Computed values

We ran PBE+D3(BJ) on Al₂SSe (P6̄m2) and found that its volume is 23 Å³ per atom. We ran revPBE on Cd₂SSe (Pmn2₁) and found that its volume is 28 Å³ per atom. We ran PBE+D3 on Al₄PSb₃ (Pmm2) (ε_biax = +1% in the (001) plane) and found that its volume is 27 Å³ per atom. We ran PET-OMat-S+D3(BJ) (machine-learned potential) on cubic Na₂S and found that its volume is 22 Å³ per atom. In the lab, it shows a volume of 23.39 Å³/atom (diffraction). We ran MACE-MPA-0 (machine-learned potential) on Cd₄SSe₃ (Cm) and found that its volume is 29 Å³ per atom. When GeSn₃V₄ (P2/m) is calculated with r²SCAN (remark: doubtful), the volume is 20 Å³ per atom. We ran GFN1-xTB (tight binding) on Ge₅Si₃ (Pmm2) (ε_biax = +1.5% in the (100) plane) and found that its volume is 24 Å³ per atom. We ran PET-MAD-S 1.6 (machine-learned potential) on P₂W (Cmc2₁) (ε_biax = +1.2% in the (001) plane) and found that its volume is 15 Å³ per atom. In experiments on unstrained P2W (Cmc21), the volume is 14.64 Å³/atom (diffraction). We ran PBE+D3(BJ) on Tl4C2TeSe (R3m) and found that its volume is 26 Å³ per atom. We ran PET-OMat-S+D3(BJ) (machine-learned potential) on demicheleite-(Br) (BiSBr) (Pnma) (+3.6% uniaxial strain along [010]) and found that its volume is 27 Å³ per atom. Measurements on unstrained BiSBr (Pnma) find a volume of 26.00 Å³/atom (diffraction). We ran PBE on Hf₂O₈TiZr (Pmm2) (ε_biax = -1% in the (001) plane) and found that its volume is 20 Å³ per atom. We ran PBE on Li2TaOsO6 (R3) and found that its volume is 11 Å³ per atom.